Q: What does HSE06 give for In₅Ga₃P₄As₄ (Cm) (+1% biaxial strain in the (010) plane)?
A: The computed VBM–CBM gap is 0.89 eV.

Task: estimate the HSE12 result for Co2Pt4AuNi (P4mm).
Answer: computed VBM–CBM gap 0.00 eV

Task: estimate the r2SCAN+D3(BJ) result for C₅H₅NTe₃ (P1̄).
Answer: computed VBM–CBM gap 0.49 eV

Q: What does HSE06 give for AgFe₂GaTe₄ (C2) (remark: doubtful)?
A: The computed VBM–CBM gap is 0.37 eV.

Task: estimate the HSE06 result for hexagonal dipalladium silicide (+2% biaxial strain in the (10-10) plane).
Answer: computed VBM–CBM gap 0.00 eV
As measured, unstrained Pd2Si (P-62m) has a band gap of 0 eV (a metal, no gap).

Task: estimate the B1WC result for PbSnTe₂ (P1̄) (C2/m order).
Answer: computed VBM–CBM gap 0.80 eV

Q: What does M08-HX give for BaSrHfS4 (Cmmm) (+1% biaxial strain in the (001) plane, other dimensions held)?
A: The computed VBM–CBM gap is 3.99 eV.

Task: estimate the BEEF-vdW result for Sr2SnO4 (P42/ncm).
Answer: computed VBM–CBM gap 2.65 eV
Experimentally, Sr2SnO4 (Cmce) has an optical gap of 4.6 eV (roughly, at an unstated temperature, by optical absorption).

Q: What does HSE06 give for Ti₂SnZrS₈ (P3m1)?
A: The computed VBM–CBM gap is 1.07 eV.

Q: What does MS2 give for Ga₄NP₂As (P3m1) (at 7.5 GPa)?
A: The computed VBM–CBM gap is 0.00 eV.

Q: What does HISS+SOC give for Ag₂ZnGeS₂Se₂ (Fmm2)?
A: The computed VBM–CBM gap is 1.47 eV.

Q: What does MN12-SX give for Al₆Si₅ (R3̄c) (+2% uniaxial strain along [0001], other dimensions held)?
A: The computed VBM–CBM gap is 0.99 eV.

Task: estimate the r2SCAN+rVV10 result for W₂ReSSe₅ (Cm) (+1.5% biaxial strain in the (001) plane).
Answer: computed VBM–CBM gap 0.00 eV

Q: What does HSE06 give for Pb₃Si₁₃ (R3m) (+3% uniaxial strain along [0001])?
A: The computed VBM–CBM gap is 0.00 eV.

Task: estimate the HISS result for Si4CSn2Ge (P1) (Cm order with 33% unlike pairs).
Answer: computed VBM–CBM gap 0.00 eV

Q: What does r2SCAN+rVV10 give for SrAg₃Al₂ (P6/mmm) (+1.5% uniaxial strain along [0001])?
A: The computed VBM–CBM gap is 0.00 eV.

Task: estimate the r2SCAN0 result for orpiment (As2S3) (P21/c) (+2% biaxial strain in the (010) plane, other dimensions held).
Answer: computed VBM–CBM gap 3.67 eV
As measured, unstrained As2S3 (monoclinic, P21/c) has a band gap of 2.5 eV.

Q: What does r2SCAN give for double perovskite Ba₂NiMoO₆?
A: The computed VBM–CBM gap is 2.13 eV.

Task: estimate the HSE06 result for ordered Mg₀.₄Hg₀.₆Se (I4̄m2) (on the lattice of Mg2Hg3S5).
Answer: computed VBM–CBM gap 1.43 eV

Q: What does r2SCAN give for Ta3Mn5Co3Zn (P3m1) (remark: doubtful)?
A: The computed VBM–CBM gap is 0.00 eV.

Q: What does GW (G0W0 from r2SCAN) give for bismuth tungsten oxide (C2/m) (-1.5% uniaxial strain along [010])?
A: The computed VBM–CBM gap is 3.14 eV.

Q: What does PBEsol+SOC give for Pu₂Au₂In (P4/mbm) (remark: not the ground state)?
A: The computed VBM–CBM gap is 0.00 eV.

Task: estimate the HSE06 result for Nb4PbC2 (R-3m) (on the lattice of Nb4GaC2).
Answer: computed VBM–CBM gap 0.00 eV

Q: What does r2SCAN give for La₂Nb₂SiO₉ (C2/m)?
A: The computed VBM–CBM gap is 0.35 eV.